Simulation summary

At the DFT (PBE) level, neutral C on the Ge site in Si₂CGe in P4̄m2 (32 atoms/cell) shows a near-Fermi-level density of states (DOS, window half-width ≈ 0.4 eV) of 0.161 states/eV per atom.

At the DFT (PBEsol) level, TaNbC in P3m1 shows a near-Fermi-level density of states (DOS, window half-width ≈ 0.4 eV) of 0.370 states/eV per atom.

According to PBE+D3(BJ), Sc replacing Ti in TiSnSSe₃ in Pm (dopant: Sc, 25%) (remark: doubtful) has a near-Fermi-level density of states (DOS, window half-width ≈ 0.4 eV) of 0.339 states/eV per atom.

At the r2SCAN+rVV10 level, Ag₆InSn in Pmm2 shows a near-Fermi-level density of states (DOS, window half-width ≈ 0.4 eV) of 0.276 states/eV per atom.

At the rev-vdW-DF2 level, a neutral O interstitial in CV2 in P-3m1 (27-atom cell) shows a near-Fermi-level density of states (DOS, window half-width ≈ 0.4 eV) of 0.549 states/eV per atom.

According to DFT (PBE), B replacing C (next to 6 Ti) in WTi₃C₄ in R3̄m (dopant: B, 6.25%) has a near-Fermi-level density of states (DOS, window half-width ≈ 0.4 eV) of 0.285 states/eV per atom.

According to r2SCAN+rVV10, Bi replacing Zr (3-fold site) in ZrWN₂ in P6̄ (dopant: Bi, 16.7%) has a near-Fermi-level density of states (DOS, window half-width ≈ 0.4 eV) of 0.192 states/eV per atom.

According to r2SCAN+D3(BJ)-ATM+SOC, Hf replacing Sc in Sc₄Ir₇Si₆ in Im3̄m (1 out of 8) has a near-Fermi-level density of states (DOS, window half-width ≈ 0.4 eV) of 0.410 states/eV per atom.

At the DFT (r2SCAN) level, Eu replacing Sr in SrHfP₂ in R3̄m (1 out of 7) shows a near-Fermi-level density of states (DOS, window half-width ≈ 0.4 eV) of 0.252 states/eV per atom, a spin polarisation near the Fermi level of 51.14 %, a total spin magnetic moment of the cell of 6.786 Bohr magnetons and a max. atomic spin moment m_s of 6.659 Bohr magnetons.

According to LAK, Li8Cd4Sn3Pd in Pm-3m has a near-Fermi-level density of states (DOS, window half-width ≈ 0.4 eV) of 0.254 states/eV per atom.

At the r2SCAN+rVV10 level, K2PbP3 in R-3m (remark: doubtful) shows a near-Fermi-level density of states (DOS, window half-width ≈ 0.4 eV) of 0.303 states/eV per atom.

At the DFT (PBE) level, Fe3N in P6322 shows a near-Fermi-level density of states (DOS, window half-width ≈ 0.4 eV) of 0.862 states/eV per atom, a spin polarisation near the Fermi level of -43.51 % and a max. atomic spin moment m_s of 2.081 Bohr magnetons. When it is measured, the ordered moment is 2 μB (powder, for Fe, SQUID magnetometry).